Simulation summary

- CdZnSSe (P3m1, trigonal), neutral missing selenium atom (next to 4 Zn), 36-site supercell: PBE computed maximum gap around the Fermi energy 0.899 eV, computed occupied-unoccupied gap 0.899 eV [measured: Cd0.5Zn0.5S0.5Se0.5 (wurtzite, P63mc): band gap 2.43 eV (film, 300 K, optical transmission)]
- SnSiO$_4$ (Cmmm, orthorhombic), bismuth replacing tin, in-plane biaxial strain of +1%, (001)-oriented ({001} in the tetragonal setting), 1 of 4 sites doped: B3LYP computed maximum gap around the Fermi energy 1.661 eV, computed occupied-unoccupied gap 0.000 eV
- monoclinic ZrO2 (P21/c): HSE06@PBE computed maximum gap around the Fermi energy 5.560 eV, computed occupied-unoccupied gap 5.560 eV [measured: band gap 5.5 eV]
- Li$_2$InAlSe$_4$ (I-4, tetragonal), gallium replacing aluminum, 1 of 4 replaced: PBEsol computed maximum gap around the Fermi energy 2.063 eV, computed occupied-unoccupied gap 2.063 eV
- Al$_5$GaN$_6$ (P31m, trigonal): PBEsol computed maximum gap around the Fermi energy 3.589 eV, computed occupied-unoccupied gap 3.589 eV
- silicon (I4$_1$/amd, tetragonal), neutral interstitial oxygen atom, +1% biaxial strain in the (001) plane, 32-atom supercell: r²SCAN computed maximum gap around the Fermi energy 0.728 eV, computed occupied-unoccupied gap 0.728 eV [measured: undoped Si (diamond cubic, Fd-3m): band gap 1.12 eV (300 K, absorptance spectroscopy with Tauc analysis)]
- MgZn$_3$F$_8$ (Immm, orthorhombic), neutral missing zinc atom (site 1 of 2), 36-site supercell: HSEsol computed maximum gap around the Fermi energy 6.036 eV, computed occupied-unoccupied gap 0.000 eV, total spin moment per cell 2 μB, largest local spin magnetic moment μ$_{spin}$ 0.368 μB
- aluminium phosphide (Imm2, orthorhombic), arsenic replacing phosphorus, biaxial ε$_∥$ = -1% on (110), doping level 1/16: HSE06 computed maximum gap around the Fermi energy 2.062 eV, computed occupied-unoccupied gap 2.062 eV [measured: undoped AlP (F-43m): band gap 2.45 eV (300 K, indirect absorption edge)]
- BiSbSe$_2$Te (R3m, rhombohedral): LDA computed maximum gap around the Fermi energy 0.262 eV, computed occupied-unoccupied gap 0.262 eV [measured: BiSbSe2Te (alloy, R-3m): band gap 0.26 eV (5 K, onset of infrared transmittance)]
- W$_3$MoTe$_8$ (P-6m2, hexagonal), arsenic replacing tellurium (site 1 of 4), doped with 4.17% arsenic: rev-vdW-DF2 computed maximum gap around the Fermi energy 0.331 eV, computed occupied-unoccupied gap 0.000 eV
- lithium niobite (P6$_3$/mmc, hexagonal), phosphorus replacing oxygen, 1 of 16 replaced: LDA computed maximum gap around the Fermi energy 1.359 eV, computed occupied-unoccupied gap 0.000 eV
- GaAl$_7$P$_8$ (Pm, monoclinic), sulfur replacing phosphorus (site 4 of 6), 1 of 16 replaced: rVV10 computed maximum gap around the Fermi energy 1.757 eV, computed occupied-unoccupied gap 0.000 eV